Simulation summary

Formula & Symmetry & System & experiment & Theory & Remark & Highest zone-center phonon [cm-1] \\
\hline
InB3N4 & P-43m, cubic & - & - & r2SCAN meta-GGA & without LO-TO splitting & 1016 \\
Ti-Cu compound TiCu & P3m1, trigonal & - & - & DFT (PBEsol) & without LO-TO splitting & 244 \\
RhAl & P63/mmc & - & - & DFT (PBEsol) & without LO-TO splitting & 371 \\
ZnSiN2 & P3m1 & - & - & PET-OMAD-S+D3(BJ) (machine-learned potential) & without LO-TO splitting & 1017 \\
B2AsSb & P-4m2, tetragonal & - & - & DFT (PBEsol) & without LO-TO splitting & 674 \\
hafnium vanadium nitride (Hf3VN4) & Pm-3m, cubic & - & - & DFT (PBEsol) & not the ground state; without LO-TO splitting & 554 \\
diamond cubic Sn & - & under biaxial strain of -1.5% in the (001) plane & Sn (alpha (diamond cubic), Fd-3m): highest zone-centre phonon 196.7 cm⁻¹ (film, 300 K, Raman mapping) & GFN1-xTB (tight binding) & without LO-TO splitting & 219 \\
SnAl2C2 & P-3m1 & - & - & SevenNet-l3i5 (machine-learned potential) & without LO-TO splitting & 645 \\
Mg2Si & Fm-3m & - & highest zone-centre phonon 267 cm⁻¹ (at 300 K) & DFT (PBEsol) & without LO-TO splitting & 282 \\
L12 ScPd3 & Pm-3m, cubic & - & - & DFT (PBEsol) & without LO-TO splitting & 216 \\
delafossite CuGaO2 & R-3m & at 5 GPa & CuGaO2 (rhombohedral delafossite, R-3m) at ambient pressure: highest zone-centre phonon 729 cm⁻¹ (Raman spectroscopy) & DFT (PBEsol) & without LO-TO splitting & 730 \\
cobalt boride (CoB) & Pnma, orthorhombic & - & - & DFT (PBEsol) & without LO-TO splitting & 725 \\
Ti-Cu-Co-Al compound TiCuCoAl & P4mm, tetragonal & - & - & PET-OMat-S (machine-learned potential) & without LO-TO splitting & 309 \\
copper indium selenide (CuInSe2) & R-3m, rhombohedral & - & CuInSe2 (I-42d): highest zone-centre phonon 212 cm⁻¹ (unpolarised far-infrared reflectivity) & PET-OMAD-S (machine-learned potential) & without LO-TO splitting & 322 \\
Co-Cu-Al compound CoCuAl2 & Fm-3m, cubic & - & - & DFT-LDA & without LO-TO splitting & 339 \\
Cu-Au-Sn compound CuAuSn & I4/mmm, tetragonal & - & - & PET-OMAD-S (machine-learned potential) & without LO-TO splitting & 179 \\